Computed values

Task: estimate the DFT (PBEsol) result for ZrTa2C3(10-10) surface [P-3m1, No. 164] (11.0 Å film).
Answer: surface energy 4.0 J/m2

Task: estimate the DFT (PBEsol) result for a bromine-for-selenium substitution (Br_Se) in osmium diselenide (OsSe2) [Pa-3, No. 205] (1 in 16).
Answer: electronic density of states near the Fermi level (within about 0.4 eV) 0.106 states/eV per atom

Task: estimate the MACE-MPA-0 (machine-learned potential) result for TaNbO5(010) surface [P21/m, No. 11] (5.8 Å film).
Answer: surface energy 0.6 J/m2

Q: What does DFT (PBE) give for HfWO4(001) surface [P21/c, No. 14] (10.2 Å film) (remark: doubtful: it includes the strain energy of another functional's geometry)?
A: The surface energy is 0.8 J/m2.

Task: estimate the DFT (r2SCAN) result for BaPbZrSnO6 [F-43m, No. 216] (remark: doubtful: it includes the strain energy of another functional's geometry).
Answer: E_f -2.6 eV/atom

Task: estimate the DFT (PBEsol) result for chromium (Cr) [Im-3m, No. 229] (remark: doubtful).
Answer: unit-cell parameter a 2.811 angstrom, theoretical density 7.771 g/cc, nearest-neighbor distance averaged over all atoms 2.435 angstrom and mean bond length at the Cr site for 8-fold coordination 2.435 angstrom
Experimentally, it has a = 2.885 Å (annealed, X-ray diffraction) and a density of 7.14 g/cm³ (288 to 293 K).

Q: What does SevenNet-0 (machine-learned potential) give for a copper-for-manganese substitution (Cu_Mn) in MnFe2NiB2 [Fmm2, No. 42] (1 in 6)?
A: The ΔE_sub is 0.7 eV.

Q: What does DFT (PBEsol) give for RuIrCo3(110) surface [I4mm, No. 107] (5.5 Å film)?
A: The electronic density of states near the Fermi level (within about 0.2 eV) is 1.643 states/eV per atom, the spin polarisation near the Fermi level is -35.12 % and the maximum site-projected spin moment is 1.774 μB.

Q: What does DFT-LDA give for α-Ti3C2Si?
A: The electronic density of states near the Fermi level (within about 0.4 eV) is 0.312 states/eV per atom.

Q: What does DFT (PBEsol) give for an oxygen-for-nitrogen substitution (O_N) (site 2 of 2) in Hf5ZrN6 [C2/m, No. 12] (5.56% O)?
A: The unit-cell parameter a is 5.511 angstrom, the cell length b is 9.547 angstrom, the c-axis length is 5.521 angstrom, the average distance from the dopant site to its 6 nearest neighbors is 2.326 angstrom and the lattice volume change on a per-atom basis is 0.111 %.

Task: estimate the DFT (PBE) result for Ca3LaSn2 [P-3m1, No. 164].
Answer: electronic density of states near the Fermi level (within about 0.4 eV) 0.545 states/eV per atom

Task: estimate the DFT (PBEsol) result for LiAl5O8 [Pmna, No. 53].
Answer: cell volume per atom 9 Å3/atom

Q: What does DFT (PBE) give for δ-Ni2Al3?
A: The electronic density of states near the Fermi level (within about 0.4 eV) is 0.291 states/eV per atom.

Task: estimate the DFT (PBE) result for a neutral Na vacancy (next to 6 Cl) in Na3Cl2I [P-3m1] (24-atom cell) (remark: doubtful: the moment doesn't fit the electron count, so bands are partly filled on this k-mesh).
Answer: theoretical max. energy gap near EF 3.530 eV and theoretical gap between the highest occupied and lowest unoccupied levels 0.000 eV

Task: estimate the DFT (r2SCAN) result for a free-standing 2D crystal of Sn2S3Se [C2/m, No. 12] (2 layers).
Answer: ionization energy 6.6 eV

Task: estimate the optB86b-vdW result for a tantalum-for-tungsten substitution (Ta_W) in a sheet of tungsten ditelluride (WTe2) (14.3% Ta) (remark: doubtful: the moment doesn't fit the electron count, so bands are partly filled on this k-mesh).
Answer: theoretical max. energy gap near EF 1.117 eV and theoretical gap between the highest occupied and lowest unoccupied levels 0.000 eV

Q: What does r2SCAN+D3(BJ) give for Bi substituting for Mo (next to 1 S and 5 Te) in MoSTe [Cm] (12.5% Bi)?
A: The unit-cell parameter a is 28.08 angstrom, the cell length b is 3.342 angstrom, the c-axis length is 5.906 angstrom, the average distance from the dopant site to its 6 nearest neighbors is 2.920 angstrom and the lattice volume change on a per-atom basis is 4.051 %.

Q: What does DFT (PBE) give for WAlN2(11-20) surface [P3m1, No. 156] (7.5 Å film)?
A: The nearest-neighbor distance averaged over all atoms is 1.893 angstrom, the film thickness t from the outermost nuclear positions is 6.185 angstrom and the minimum interatomic distance is 1.827 angstrom.

Task: estimate the DFT-LDA result for a free-standing 2D crystal of In2TeSe [Cm, No. 8] (2 layers).
Answer: ionization energy 5.5 eV

Task: estimate the SevenNet-0 (machine-learned potential) result for In4GaSb4As [Imm2].
Answer: Voigt–Reuss–Hill shear modulus 13.13 GPa, aggregate Young's modulus Y (VRH) 35.31 GPa, highest Γ-point phonon frequency of the simulation cell 187.4 cm-1, E_mix (ref. In4GaAs5 and In4GaSb5, both Imm2) 9.777 meV/atom, VRH Poisson's ratio 0.344 and estimated Vickers hardness (empirical correlation) 1.983 GPa

Q: What does DFT (PBE) give for a zirconium-for-tantalum substitution (Zr_Ta) in TaV4Cr [F-43m, No. 216] (1 in 4)?
A: The electronic density of states near the Fermi level (within about 0.4 eV) is 0.843 states/eV per atom.

Q: What does revPBE give for a free-standing 2D crystal of Sn3SiGeC3 [P3m1, No. 156] (1 layer) (remark: doubtful: it includes the strain energy of another functional's geometry)?
A: The cleavage energy Ecl is 0.1 J/m2.

Task: estimate the PET-OMat-S (machine-learned potential) result for hafnium monosilicide (HfSi) [C2/c, No. 15].
Answer: cell volume per atom 17 Å3/atom
In the lab, HfSi (Pnma) shows a volume of 16.97 Å³/atom (diffraction).

Q: What does DFT (PBEsol) give for a slab model of the (111) surface of nickel disilicide (NiSi2) (about 12 Å thick, with Ti for the outermost Si)?
A: The magnetic moment is 0.0 μB/atom.

Task: estimate the DFT (PBEsol) result for a germanium-for-arsenic substitution (Ge_As) in silver arsenate (Ag3AsO4) [P-43n, No. 218] (1 in 4) (remark: doubtful).
Answer: electronic density of states near the Fermi level (within about 0.4 eV) 0.225 states/eV per atom

Task: estimate the DFT (PBEsol) result for a slab model of the (11-20) surface of scandium diboride (ScB2) (about 11 Å thick).
Answer: work function Φ 3.7 eV

Task: estimate the DFT (PBEsol) result for CaMg2 [P63/mmc, No. 194].
Answer: cell volume per atom 28 Å3/atom
Experimentally, CaMg2 (P63/mmc) has a volume of 28.74 Å³/atom (293 K, diffraction).

Q: What does DFT (PBEsol) give for a gallium-for-titanium substitution (Ga_Ti) in rutile (titanium dioxide) (1 in 8)?
A: The unit-cell parameter a is 4.591 angstrom, the c-axis length is 2.948 angstrom, the average distance from the dopant site to its 6 nearest neighbors is 1.983 angstrom and the lattice volume change on a per-atom basis is 0.048 %.

Task: estimate the DFT (PBEsol) result for BVS4(100) surface [I-4, No. 82] (10.1 Å film).
Answer: nearest-neighbor distance averaged over all atoms 1.941 angstrom, film thickness t from the outermost nuclear positions 9.804 angstrom and minimum interatomic distance 1.800 angstrom

Q: What does DFT (PBE) give for Na3LiF4 [Pm-3m, No. 221] (remark: doubtful: it includes the strain energy of another functional's geometry)?
A: The E_mix (ref. LiF and NaF, both Fm-3m) is 51.13 meV/atom.

Task: estimate the DFT-LDA result for Cs2LiGaH4F2 [C2/m, No. 12] (remark: doubtful).
Answer: hole eff. mass (directional harmonic avg.) 0.772 m_e

Task: estimate the PBE+U result for LiNiOS(11-20) surface [R3m, No. 160] (9.1 Å film).
Answer: electronic density of states near the Fermi level (within about 0.2 eV) 0.337 states/eV per atom